How well do first-principles methods describe IO2 (P21/c)?

### Highest zone-center phonon (calculated without LO-TO splitting)
| source | value | notes |
|---|---|---|
| r2SCAN+rVV10 | 831 cm⁻¹ | calculated |
| measured | 830 cm⁻¹ | Raman spectroscopy |

### Density
| source | value | notes |
|---|---|---|
| r2SCAN+rVV10 | 5.56 g/cm³ | calculated |
| DFT (r2SCAN) | 5.27 g/cm³ | calculated |
| measured | 4.97 g/cm³ | - |

### Volume
| source | value | notes |
|---|---|---|
| r2SCAN+rVV10 | 15.83 Å³/atom | calculated |
| DFT (r2SCAN) | 16.68 Å³/atom | calculated |
| measured | 16.22 Å³/atom | 298 K, diffraction |